Computed values

1. Co5PdGe2Si (No. 38), at 3 GPa: PET-OMat-S (machine-learned potential) average volume per atom 12 Å³/atom
2. intermetallic BeZn2 (No. 38), -1% biaxial strain in the (100) plane: DFT (PBE) average volume per atom 12 Å³/atom
3. Zr2SiGeO8 (No. 47): rigid-ion Morse (force field) average volume per atom 11 Å³/atom
4. cupric chloride (No. 164): PBE+D3(BJ) average volume per atom 20 Å³/atom; vs measured: CuCl2 (C2/m): volume 21.92 Å³/atom (diffraction)
5. Ge5Si (No. 44), -0.75% biaxial strain in the (001) plane: GFN1-xTB (tight binding) average volume per atom 24 Å³/atom
6. intermetallic CoFe (No. 166): DFT (PBEsol) average volume per atom 11 Å³/atom; vs measured: CoFe (Pm-3m): volume 11.66 Å³/atom (diffraction)
7. 2H-zinc(II) sulfide: RPBE average volume per atom 21 Å³/atom; vs measured: volume 19.81 Å³/atom (diffraction)
8. CuAsSe2 (No. 160): DFT (PBEsol) average volume per atom 23 Å³/atom
9. PdPtGeSi (No. 6), +1% biaxial strain in the (001) plane: DFT (PBEsol) average volume per atom 16 Å³/atom
10. intermetallic MnAu2 (No. 139): PET-OMat-S (machine-learned potential) average volume per atom 17 Å³/atom
11. Ti5C2N3 (No. 12), +0.5% biaxial strain in the (001) plane: DFT (PBE) average volume per atom 10 Å³/atom
12. HfZrGe2O8 (No. 119): SevenNet-l3i5 (machine-learned potential) average volume per atom 12 Å³/atom
13. MnRh (Pm-3m), +1% biaxial strain in the (001) plane: MACE-MPA-0 (machine-learned potential) average volume per atom 14 Å³/atom; vs measured: unstrained MnRh (Pm-3m): volume 14.20 Å³/atom (diffraction)
14. lead titanium tin oxide Pb2TiSnO6 (No. 99), +2% biaxial strain in the (001) plane: DFT (PBEsol) average volume per atom 13 Å³/atom
15. Fe3Co2Ni7 (Pmm2): EAM (force field) average volume per atom 11 Å³/atom
16. alpha-quartz silicon dioxide (No. 154): Tersoff (force field) average volume per atom 14 Å³/atom; vs measured: volume 12.56 Å³/atom (diffraction)